Relaxed structures from a DFT study of Ir on Ge's site in GeO2 (P42/mnm)

They can include metastable forms and reference structures, such as a clean host or a free molecule. Learned potentials proposed many of the starting structures, and made any amorphous part.

A periodic cell (Ge31IrO64, charge -1), relaxed in r2SCAN with forces of up to 0.35 eV/Å left:
96
Lattice="0 8.8233 -5.7402 8.8233 0 -5.7402 -8.8233 0 -5.7402" pbc="T T T"
O 0.895 7.929 -15.653
O -1.36 7.465 -14.338
O 0.856 3.557 -12.922
O -0.862 5.268 -12.912
Ge -2.208 6.616 -12.916
Ge 2.211 6.614 -12.913
O -3.557 7.963 -12.911
O 0.863 7.96 -12.893
O 5.266 7.967 -12.923
O -1.348 3.058 -11.482
Ge -0.002 4.401 -11.482
O -3.067 5.758 -11.482
O 1.351 5.751 -11.482
O -5.767 7.478 -11.482
O -1.351 7.474 -11.482
O 3.073 7.473 -11.482
O -0.862 5.268 -10.052
Ge 2.211 6.614 -10.051
O -3.557 7.963 -10.052
O 0.863 7.96 -10.07
Ge -2.2 2.201 -10.034
Ge 2.217 2.218 -10.042
O -3.553 3.554 -10.049
O 0.855 3.557 -10.041
O 5.267 3.556 -10.046
O -5.271 5.272 -10.05
O 3.555 5.27 -10.046
Ge -6.625 6.625 -10.034
Ge -2.209 6.616 -10.049
Ge 6.605 6.607 -10.042
O 5.266 7.967 -10.041
O -0.895 0.898 -9.912
Ge 0 0.001 -8.58
O -3.092 1.366 -8.595
O 1.359 1.361 -8.598
O 5.731 1.366 -8.628
O -5.753 3.073 -8.618
O -1.366 3.093 -8.594
O 3.071 3.073 -8.606
O 7.457 3.093 -8.629
Ge -4.413 4.413 -8.613
Ge 0 4.413 -8.612
Ge 4.411 4.413 -8.61
O -7.459 5.733 -8.595
O 1.365 5.732 -8.629
O -3.072 5.752 -8.618
O 5.751 5.752 -8.605
O -5.732 7.459 -8.595
O -1.361 7.465 -8.626
O 3.091 7.459 -8.628
O 0.894 7.928 -7.311
O -5.268 0.858 -7.182
O -0.865 0.865 -7.152
O 3.556 0.863 -7.172
Ge -6.606 2.218 -7.181
Ge -2.213 2.212 -7.173
Ge 2.208 2.209 -7.175
Ge 6.623 2.201 -7.189
O -3.557 3.556 -7.177
O 0.861 3.557 -7.171
O 5.269 3.554 -7.174
O -5.269 5.27 -7.177
O -0.856 5.269 -7.182
O 3.552 5.271 -7.173
Ge -2.218 6.607 -7.181
Ge 2.199 6.625 -7.189
Ge -4.425 -0.001 -5.742
Ge 0 0.001 -5.741
Ge 4.423 0.003 -5.742
O 5.767 1.347 -5.741
O -7.408 1.417 -5.741
O -3.074 1.352 -5.742
O 1.35 1.351 -5.742
O -5.74 3.086 -5.741
O -1.352 3.075 -5.742
O 3.066 3.068 -5.742
Ge -4.412 4.413 -5.741
Ge 0.001 4.425 -5.741
Ge 4.411 4.413 -5.741
O -3.084 5.739 -5.742
O 1.346 5.768 -5.741
O -1.417 7.408 -5.741
O -5.267 0.858 -4.301
O -0.864 0.865 -4.331
O 3.556 0.862 -4.312
Ge -2.212 2.212 -4.311
Ge 2.208 2.208 -4.309
O 0.861 3.556 -4.312
O -0.857 5.268 -4.301
Ge -4.412 0.001 -2.872
Ge 0 0.001 -2.903
Ge 4.411 0.001 -2.871
O 1.359 1.361 -2.885
Ge 0 4.413 -2.872
O -0.896 0.897 -1.571
Ir -0.001 0.001 -0.003

A periodic cell (Ge31IrO64, charge +1, atomic moments summing to 1.9 μB), relaxed in r2SCAN with forces of up to 0.28 eV/Å left:
96
Lattice="0 8.8233 -5.7402 8.8233 0 -5.7402 -8.8233 0 -5.7402" pbc="T T T"
O 0.868 7.955 -15.708
O -1.351 7.474 -14.346
O 0.858 3.543 -12.917
O -0.859 5.266 -12.915
Ge -2.207 6.618 -12.908
Ge 2.212 6.611 -12.912
O -3.559 7.965 -12.915
O 0.865 7.958 -12.893
O 5.281 7.965 -12.917
O -1.336 3.045 -11.482
Ge 0.002 4.412 -11.482
O 1.353 5.75 -11.482
O -3.067 5.758 -11.482
O -5.781 7.489 -11.482
O -1.348 7.477 -11.481
O 3.074 7.471 -11.482
Ge 4.412 8.822 -11.482
Ge -2.207 6.618 -10.055
Ge 2.212 6.611 -10.052
O 0.865 7.959 -10.069
O -0.869 0.87 -9.967
Ge -2.231 2.232 -10.041
Ge 2.231 2.232 -10.02
O 0.858 3.543 -10.046
O -3.558 3.558 -10.049
O 5.266 3.558 -10.048
O -5.266 5.267 -10.05
O -0.859 5.266 -10.049
O 3.556 5.268 -10.048
Ge -6.593 6.593 -10.041
Ge 6.591 6.593 -10.02
O -3.559 7.965 -10.049
O 5.28 7.965 -10.046
O -3.069 1.353 -8.607
O 1.35 1.351 -8.606
O -5.752 3.073 -8.627
O -1.353 3.07 -8.607
O 3.071 3.073 -8.595
O 7.471 3.07 -8.616
Ge -4.413 4.413 -8.611
Ge -0.001 4.413 -8.612
Ge 4.411 4.413 -8.613
O -7.472 5.755 -8.607
O -3.072 5.752 -8.627
O 1.352 5.755 -8.617
O 5.751 5.752 -8.595
O -5.755 7.473 -8.607
O -1.351 7.474 -8.617
O 3.069 7.472 -8.617
Ge -0.001 0.001 -8.541
O 0.87 7.954 -7.257
O -5.282 0.86 -7.177
O -0.866 0.867 -7.153
O 3.558 0.86 -7.175
Ge -6.593 2.232 -7.203
Ge -2.214 2.214 -7.172
Ge 2.206 2.207 -7.168
Ge 6.592 2.232 -7.182
O -3.558 3.558 -7.176
O 0.858 3.559 -7.175
O 5.265 3.559 -7.174
O -5.267 5.268 -7.176
O -0.859 5.283 -7.177
O 3.558 5.267 -7.174
Ge -2.231 6.593 -7.203
Ge 2.231 6.593 -7.183
Ge -4.413 0.004 -5.742
Ge -0.001 0.001 -5.742
O 1.347 1.348 -5.741
O 5.779 1.337 -5.742
O -7.457 1.367 -5.741
O -3.075 1.355 -5.742
O -5.762 3.063 -5.741
O -1.355 3.076 -5.742
O 3.066 3.068 -5.742
Ge -4.412 4.413 -5.742
Ge -0.003 4.414 -5.742
Ge 4.411 4.412 -5.741
O -3.062 5.763 -5.742
O 1.335 5.781 -5.742
O -1.367 7.458 -5.741
O -5.282 0.86 -4.306
O -0.866 0.867 -4.329
O 3.558 0.86 -4.309
Ge -2.213 2.214 -4.312
Ge 2.206 2.208 -4.315
O 0.858 3.559 -4.308
O -0.86 5.282 -4.306
Ge -4.412 0.001 -2.871
Ge 0 0.001 -2.94
Ge 4.411 0.001 -2.871
O -3.07 1.353 -2.876
O 1.35 1.351 -2.877
Ge -0.001 4.413 -2.871
O -0.871 0.872 -1.516
Ir -0.001 0.001 -0.006

A periodic cell (Ge31IrO64, charge +3), relaxed in r2SCAN with forces of up to 0.23 eV/Å left:
96
Lattice="0 8.8233 -5.7402 8.8233 0 -5.7402 -8.8233 0 -5.7402" pbc="T T T"
O 0.865 7.958 -15.724
O -1.346 7.48 -14.352
O 0.855 3.53 -12.912
O -0.857 5.267 -12.917
Ge -2.206 6.619 -12.905
Ge 2.213 6.61 -12.911
O -3.559 7.967 -12.917
O 0.867 7.957 -12.893
O 5.294 7.968 -12.912
O -1.333 3.04 -11.482
Ge 0 4.417 -11.482
O 1.355 5.746 -11.482
O -3.066 5.758 -11.482
O -5.785 7.492 -11.481
O -1.346 7.479 -11.482
O 3.077 7.469 -11.482
O 0.855 3.529 -10.052
O -5.262 5.263 -10.05
Ge -2.206 6.619 -10.059
Ge 2.213 6.61 -10.054
O 0.867 7.957 -10.07
O 5.293 7.968 -10.052
O -0.866 0.867 -9.985
Ge -2.25 2.25 -10.043
Ge 2.243 2.244 -10.005
O -3.563 3.562 -10.05
O 5.265 3.558 -10.049
O -0.857 5.266 -10.047
O 3.557 5.267 -10.049
Ge -6.575 6.575 -10.042
Ge 6.58 6.581 -10.006
O -3.559 7.967 -10.047
O 1.345 1.346 -8.612
O -3.066 1.351 -8.61
O -5.751 3.075 -8.635
O -1.351 3.067 -8.61
O 3.073 3.075 -8.588
Ge -4.413 4.413 -8.61
Ge 0 4.413 -8.612
Ge 4.411 4.413 -8.614
O -7.473 5.758 -8.61
O -3.074 5.751 -8.635
O 1.35 5.759 -8.614
O 5.75 5.751 -8.589
O -5.758 7.474 -8.61
O -1.346 7.479 -8.612
O 3.064 7.475 -8.614
Ge 0 0.001 -8.528
O -5.295 0.858 -7.172
O -0.868 0.869 -7.153
O 3.557 0.858 -7.177
Ge -6.581 2.245 -7.218
Ge -2.215 2.215 -7.17
Ge 2.205 2.206 -7.165
Ge 6.574 2.25 -7.181
O -3.558 3.558 -7.175
O 0.856 3.559 -7.177
O 5.261 3.563 -7.174
O -5.266 5.267 -7.174
O -0.857 5.296 -7.172
O 3.562 5.263 -7.174
Ge -2.244 6.582 -7.218
Ge 2.249 6.575 -7.18
O 0.865 7.959 -7.238
Ge -4.408 0.002 -5.742
Ge -0.001 0.001 -5.742
Ge 4.407 0 -5.742
O -7.488 1.337 -5.742
O 1.346 1.347 -5.741
O 5.784 1.333 -5.742
O -3.078 1.356 -5.742
O -5.773 3.052 -5.741
O -1.356 3.08 -5.742
O 3.065 3.067 -5.742
Ge -4.412 4.412 -5.742
Ge -0.002 4.409 -5.742
Ge 4.411 4.412 -5.742
O -3.052 5.773 -5.742
O 1.333 5.785 -5.741
O -1.337 7.489 -5.742
O -5.294 0.857 -4.312
O -0.868 0.869 -4.33
O 3.557 0.858 -4.306
Ge -2.214 2.215 -4.313
Ge 2.205 2.207 -4.318
O 0.856 3.558 -4.306
O -0.856 5.295 -4.312
Ge -0.001 0.001 -2.955
Ge -4.412 0.001 -2.872
Ge 4.411 0.001 -2.871
O 1.345 1.345 -2.871
O -3.066 1.351 -2.874
O -1.351 3.067 -2.873
Ge -0.001 4.413 -2.872
O -0.866 0.867 -1.498
Ir 0 0 0

A periodic cell (Ge31IrO64, atomic moments summing to 0.9 μB), relaxed in r2SCAN with forces of up to 0.31 eV/Å left:
96
Lattice="0 8.8233 -5.7402 8.8233 0 -5.7402 -8.8233 0 -5.7402" pbc="T T T"
O 0.885 7.939 -15.678
O -1.356 7.47 -14.34
O 0.856 3.548 -12.918
O -0.86 5.267 -12.914
Ge -2.208 6.617 -12.911
Ge 2.211 6.613 -12.912
O -3.558 7.964 -12.913
O 0.864 7.96 -12.894
O 5.276 7.968 -12.918
O -1.343 3.052 -11.482
Ge -0.001 4.407 -11.482
O 1.352 5.75 -11.482
O -3.067 5.758 -11.482
O -5.773 7.482 -11.482
O -1.35 7.475 -11.482
O 3.074 7.472 -11.482
Ge -2.208 6.617 -10.052
Ge 2.21 6.613 -10.052
O 0.863 7.96 -10.069
Ge -2.215 2.215 -10.037
Ge 2.221 2.222 -10.029
O 0.856 3.547 -10.045
O -3.555 3.556 -10.049
O 5.266 3.557 -10.049
O -5.269 5.27 -10.049
O -0.86 5.267 -10.05
O 3.556 5.268 -10.049
Ge -6.61 6.61 -10.037
Ge 6.602 6.603 -10.029
O -3.558 7.964 -10.05
O 5.276 7.968 -10.045
O -0.885 0.886 -9.939
Ge 0 0.001 -8.564
O -3.082 1.361 -8.6
O 1.355 1.356 -8.599
O 5.74 1.361 -8.624
O -5.752 3.073 -8.622
O -1.361 3.083 -8.6
O 3.071 3.073 -8.602
O 7.462 3.083 -8.624
Ge -4.412 4.413 -8.612
Ge 0 4.413 -8.611
Ge 4.411 4.413 -8.611
O -7.464 5.742 -8.6
O 1.36 5.742 -8.624
O -3.072 5.753 -8.621
O 5.751 5.753 -8.602
O -5.742 7.464 -8.6
O -1.356 7.47 -8.624
O 3.081 7.465 -8.623
O 0.885 7.938 -7.286
O -5.277 0.858 -7.178
O -0.865 0.865 -7.154
O 3.557 0.861 -7.173
Ge -6.603 2.222 -7.194
Ge -2.212 2.212 -7.172
Ge 2.207 2.208 -7.171
Ge 6.609 2.215 -7.186
O -3.557 3.557 -7.175
O 0.859 3.558 -7.173
O 5.268 3.556 -7.174
O -5.267 5.268 -7.175
O -0.857 5.278 -7.178
O 3.555 5.269 -7.174
Ge -2.221 6.604 -7.194
Ge 2.214 6.61 -7.186
Ge -4.418 0.001 -5.742
Ge -0.001 0.001 -5.742
Ge 4.417 0.002 -5.742
O 1.349 1.35 -5.741
O 5.772 1.343 -5.742
O -7.443 1.382 -5.741
O -3.075 1.353 -5.742
O -5.756 3.069 -5.742
O -1.353 3.076 -5.742
O 3.066 3.068 -5.742
Ge -4.412 4.413 -5.742
Ge 0 4.418 -5.742
Ge 4.411 4.412 -5.741
O -3.068 5.756 -5.742
O 1.341 5.773 -5.741
O -1.381 7.444 -5.741
O -5.277 0.857 -4.305
O -0.865 0.866 -4.329
O 3.557 0.861 -4.31
Ge -2.212 2.213 -4.312
Ge 2.207 2.208 -4.312
O 0.859 3.558 -4.31
O -0.857 5.277 -4.305
Ge -4.412 0.001 -2.871
Ge -0.001 0.002 -2.919
Ge 4.411 0.001 -2.871
O 1.355 1.356 -2.884
Ge -0.001 4.413 -2.871
O -0.887 0.888 -1.546
Ir 0 0.001 -0.006

A periodic cell (Ge31IrO64, charge +2, atomic moments summing to 0.9 μB), relaxed in r2SCAN with forces of up to 0.34 eV/Å left:
96
Lattice="0 8.8233 -5.7402 8.8233 0 -5.7402 -8.8233 0 -5.7402" pbc="T T T"
O 0.869 7.96 -15.725
O -1.346 7.481 -14.352
O 0.858 3.536 -12.914
O -0.855 5.269 -12.918
Ge -2.204 6.622 -12.906
Ge 2.215 6.614 -12.913
O -3.558 7.97 -12.918
O 0.868 7.961 -12.896
O 5.293 7.971 -12.914
Ir -0.002 0.007 -11.479
O -1.334 3.045 -11.483
Ge 0.004 4.42 -11.483
O -3.064 5.761 -11.483
O 1.357 5.751 -11.483
O -5.782 7.494 -11.483
O -1.345 7.481 -11.484
O 3.077 7.473 -11.484
O 0.858 3.534 -10.053
O -3.561 3.565 -10.051
O 5.267 3.562 -10.051
O -5.26 5.266 -10.051
O 3.559 5.271 -10.051
Ge -2.204 6.622 -10.061
Ge 2.214 6.615 -10.055
O 0.867 7.961 -10.071
O 5.293 7.97 -10.053
O -0.865 0.872 -9.985
Ge 2.243 2.245 -10.008
Ge -2.246 2.252 -10.043
O -0.855 5.269 -10.049
Ge -6.575 6.58 -10.043
Ge 6.585 6.587 -10.009
O -3.558 7.97 -10.049
O -3.064 1.354 -8.611
O 1.348 1.35 -8.612
O -5.749 3.077 -8.635
O -1.349 3.071 -8.611
O 3.074 3.078 -8.591
Ge -4.411 4.416 -8.611
Ge 0.002 4.416 -8.614
Ge 4.413 4.416 -8.617
O -7.471 5.761 -8.61
O -3.071 5.755 -8.634
O 1.352 5.762 -8.616
O 5.752 5.754 -8.592
O -5.755 7.477 -8.611
O -1.346 7.481 -8.615
O 3.066 7.478 -8.615
Ge 0.002 0.004 -8.534
O -5.291 0.862 -7.174
O -0.864 0.871 -7.156
O 3.56 0.862 -7.178
Ge -6.582 2.246 -7.218
Ge -2.212 2.217 -7.173
Ge 2.206 2.209 -7.166
Ge 6.578 2.251 -7.184
O -3.557 3.562 -7.176
O 0.857 3.563 -7.177
O 5.263 3.565 -7.175
O -5.263 5.27 -7.176
O -0.855 5.297 -7.174
O 3.563 5.266 -7.176
Ge -2.24 6.588 -7.217
Ge 2.249 6.58 -7.183
O 0.867 7.962 -7.239
Ge -4.406 0.006 -5.744
Ge 0.001 0.004 -5.744
Ge 4.409 0.002 -5.743
O -7.481 1.344 -5.744
O 1.348 1.35 -5.743
O 5.785 1.339 -5.743
O -3.074 1.359 -5.743
O -5.771 3.056 -5.743
O -1.354 3.081 -5.744
O 3.067 3.07 -5.743
Ge -4.411 4.416 -5.743
Ge -0.001 4.412 -5.742
Ge 4.413 4.415 -5.743
O -3.051 5.775 -5.743
O 1.335 5.787 -5.743
O -1.338 7.489 -5.743
O -5.291 0.862 -4.312
O -0.865 0.871 -4.332
O 3.56 0.861 -4.308
Ge -2.211 2.217 -4.314
Ge 2.206 2.209 -4.319
O 0.858 3.562 -4.308
O -0.856 5.297 -4.312
Ge 0 0.004 -2.954
Ge -4.41 0.004 -2.873
Ge 4.413 0.004 -2.873
O 1.348 1.349 -2.874
O -3.065 1.355 -2.876
O -1.349 3.071 -2.875
Ge 0.002 4.416 -2.874
O -0.864 0.871 -1.502

A periodic cell (Ge77IrO156, charge -1), relaxed in r2SCAN with forces of up to 0.13 eV/Å left:
234
Lattice="0 13.235 2.8701 -13.235 0 2.8701 8.8233 4.4117 11.4803" pbc="T T T"
O -5.273 0.859 1.435
Ge -2.194 2.195 1.447
O -0.859 5.273 1.434
O -0.888 0.89 1.561
O -7.477 1.349 2.871
O -11.822 1.412 2.87
O -3.094 1.368 2.892
O 1.362 1.361 2.884
O -10.144 3.092 2.87
O -5.758 3.064 2.872
O -1.368 3.094 2.892
Ge -8.818 4.417 2.87
Ge -4.409 4.409 2.869
Ge -0.005 4.414 2.874
O -7.474 5.761 2.87
O -3.064 5.759 2.872
O 1.347 5.761 2.872
O -5.761 7.474 2.87
O -1.349 7.478 2.871
Ge -4.417 8.818 2.87
Ge 0.002 8.833 2.87
O -3.091 10.144 2.87
O -1.413 11.823 2.871
O -9.667 0.862 4.314
Ge -11.016 2.22 4.309
Ge -6.62 2.206 4.306
Ge -2.208 2.207 4.313
Ge 2.208 2.208 4.307
O -12.374 3.568 4.315
O -7.955 3.563 4.309
O -3.558 3.558 4.31
O 0.86 3.56 4.31
O -9.674 5.282 4.307
O -5.273 5.273 4.302
O -0.856 5.28 4.311
Ge -11.031 6.618 4.305
Ge -6.621 6.62 4.305
Ge -2.206 6.62 4.306
Ge 2.203 6.621 4.305
O -7.968 7.967 4.306
O -3.563 7.955 4.309
O 0.858 7.964 4.305
O -9.685 9.684 4.304
O -5.282 9.675 4.308
O -0.862 9.668 4.315
Ge -6.619 11.031 4.305
Ge -2.221 11.016 4.31
O -3.568 12.373 4.316
O 0.889 12.346 4.431
O -10.161 3.075 5.747
O -5.76 3.065 5.741
O -1.349 3.07 5.746
O 3.066 3.066 5.74
Ge -8.822 4.417 5.741
Ge -4.415 4.415 5.735
Ge 0.001 4.415 5.741
O -7.477 5.763 5.74
O -3.065 5.76 5.741
O 1.347 5.762 5.741
O -10.172 7.479 5.74
O -5.764 7.477 5.74
O -1.348 7.476 5.744
O 3.062 7.477 5.74
Ge -8.831 8.831 5.74
Ge -4.417 8.822 5.741
Ge 0.005 8.823 5.744
O -11.892 10.179 5.739
O -7.479 10.172 5.741
O -3.075 10.161 5.747
O -10.179 11.892 5.739
O -5.761 11.887 5.742
Ge -8.833 13.234 5.74
Ge -4.415 13.24 5.745
O 1.368 10.141 5.761
O -1.362 11.874 5.755
Ge 0.001 13.235 5.776
Ge -6.619 2.206 7.176
Ge -2.206 2.206 7.175
O -7.963 3.557 7.175
O -3.554 3.554 7.166
O 0.861 3.555 7.175
O 5.265 3.553 7.17
O -9.682 5.276 7.175
O -5.274 5.275 7.165
O -0.857 5.273 7.175
O 3.545 5.268 7.17
Ge -6.623 6.623 7.173
Ge -2.206 6.619 7.175
Ge 2.206 6.618 7.175
O -7.97 7.97 7.173
O -3.557 7.963 7.175
O 0.856 7.956 7.181
O -9.686 9.686 7.175
O -5.275 9.683 7.175
O -0.859 9.677 7.181
O 3.557 9.678 7.184
Ge -11.041 11.04 7.185
Ge -6.622 11.032 7.175
Ge -2.207 11.028 7.178
Ge 2.208 11.026 7.183
O -7.964 12.377 7.175
O -3.56 12.375 7.181
O 0.862 12.372 7.21
O -5.28 14.091 7.182
O -0.861 14.096 7.21
O -5.761 3.063 8.604
O -1.342 3.063 8.604
O 3.065 3.063 8.607
Ge -8.824 4.414 8.608
Ge -4.413 4.413 8.593
Ge 0.003 4.412 8.609
Ge 4.411 4.416 8.606
O -7.482 5.764 8.603
O -3.063 5.761 8.603
O 1.35 5.759 8.61
O 5.73 5.78 8.589
O -5.764 7.482 8.602
O -1.346 7.478 8.61
O 3.066 7.474 8.61
Ge -8.829 8.829 8.609
Ge -4.414 8.825 8.608
Ge 0.002 8.822 8.613
Ge 4.418 8.818 8.611
O -7.478 10.173 8.61
O -3.066 10.169 8.61
O 1.352 10.164 8.618
O -10.142 11.867 8.632
O -5.762 11.888 8.611
O -1.349 11.886 8.618
O 3.07 11.883 8.618
Ge -8.823 13.23 8.614
Ge -4.415 13.234 8.612
Ge 0.001 13.234 8.628
Ge 4.413 13.233 8.613
O -7.476 14.583 8.614
O -3.07 14.584 8.617
O 1.349 14.584 8.617
O -3.551 3.551 10.011
O 0.869 3.556 10.039
O -5.273 5.274 10.011
O -0.852 5.272 10.04
O 3.552 5.27 10.046
Ge -6.62 6.621 10.038
Ge -2.204 6.619 10.043
Ge 2.21 6.615 10.046
Ge 6.629 6.606 10.035
O -7.969 7.969 10.037
O -3.553 7.97 10.039
O 0.864 7.964 10.046
O 5.274 7.961 10.046
O -5.267 9.691 10.039
O -0.854 9.684 10.046
O 3.558 9.677 10.048
Ge -6.618 11.029 10.045
Ge -2.206 11.028 10.045
Ge 2.212 11.024 10.047
O -3.555 12.374 10.045
O 5.27 12.371 10.046
O -5.273 14.092 10.046
O 3.552 14.09 10.046
Ge 2.207 15.441 10.045
O -7.957 12.379 10.051
O 0.863 12.372 10.056
O -9.677 14.094 10.051
O -0.857 14.093 10.055
Ge -4.412 4.412 11.445
Ge 0.003 4.407 11.476
Ge 4.421 4.413 11.481
O -3.05 5.773 11.466
O 1.35 5.76 11.479
O 5.767 5.754 11.481
O -5.78 7.506 11.459
O -1.337 7.486 11.474
O 3.068 7.475 11.48
O 7.48 7.468 11.481
Ge -4.416 8.824 11.476
Ge 0.005 8.825 11.48
Ge 4.419 8.816 11.481
O -7.474 10.169 11.48
O -3.063 10.17 11.477
O 1.352 10.169 11.481
O 5.761 10.168 11.48
O -5.759 11.885 11.48
O -1.347 11.887 11.48
O 3.066 11.884 11.481
Ge -4.413 13.232 11.479
Ge 0.003 13.232 11.485
Ge 4.411 13.23 11.48
O -7.478 14.581 11.481
O -3.063 14.577 11.474
O 1.348 14.582 11.48
O 5.749 14.572 11.474
O -5.301 5.302 12.79
O -0.843 5.274 12.905
Ge -2.191 6.631 12.911
Ge 2.207 6.616 12.915
O -3.55 7.979 12.906
O 0.87 7.972 12.913
O 5.273 7.962 12.917
O -5.27 9.683 12.916
O -0.849 9.691 12.912
O 3.556 9.68 12.915
Ge -6.615 11.026 12.916
Ge -2.206 11.026 12.915
Ge 2.209 11.026 12.915
Ge 6.619 11.029 12.915
O -3.556 12.367 12.909
O 0.861 12.373 12.919
O 5.263 12.365 12.913
O -5.272 14.087 12.91
O -0.854 14.089 12.91
O 3.544 14.084 12.912
O 7.962 14.079 12.905
Ge -6.619 15.439 12.914
Ge -2.204 15.439 12.908
Ge 2.209 15.441 12.915
Ge 6.604 15.427 12.912
O 5.256 16.784 12.906
Ir -4.411 4.411 14.348
O -3.063 10.169 14.35
O -5.759 11.886 14.349
O -1.348 11.888 14.349
Ge -4.406 13.233 14.346
O -3.044 14.553 14.328
O 1.347 14.583 14.349
O -5.774 16.285 14.336
O -1.317 16.279 14.328
Ge -4.413 8.814 14.351
Ge -0.003 13.238 14.351
O 3.065 16.298 14.35
O -3.522 16.757 15.659
O -3.552 12.374 15.786
Ge -2.217 15.452 15.773
O 0.861 16.788 15.786
